Computed values

formula, symmetry, system, method, remark, result, experiment
Pt2SnTe6, P-3m1, -3% axial strain in the [1-100] direction, PBE+D3(BJ), -, average strain perpendicular to the loading direction 1.137 %, -
iron dibromide, -, 2D sheet, LDA, -, density of states within about 0.2 eV of the Fermi energy 1.125 states/eV per atom; spin polarization P close to the Fermi level -100 %; largest local magnetic moment (spin contribution) 3.457 Bohr magnetons, -
HfZr3N4, P4/mmm, biaxially strained by +1.2% in the (001) plane, RPBE, -, computed energy gap 0.0 eV, -
LaBiAl2O6, P4/mmm, -, SevenNet-l3i5+D3(BJ) (machine-learned potential), -, bulk modulus B0 212 GPa, -
In3Ga2P2As3, R3m, pressure: 1 GPa, PBEsol, -, average volume per atom 24 A^3/atom, -
In2ClBr, -, "sheet, +2% biaxial strain in its plane", PBEsol, -, direction-averaged hole mass mh (harmonic mean) 0.455 m_0; energy relative to the unstrained structure 1.985 meV/atom; average in-plane stress (tensile positive) 0.407 N/m, -
WMoO6, P4cc, biaxially strained by -2% in the (110) plane, revPBE, doubtful, conduction-band effective mass 0.25 m_0, -
AuSb3, P4/mmm, -, PBE, -, average volume per atom 28 A^3/atom, AuSb3 (Im-3m): volume 28.09 Å³/atom (diffraction)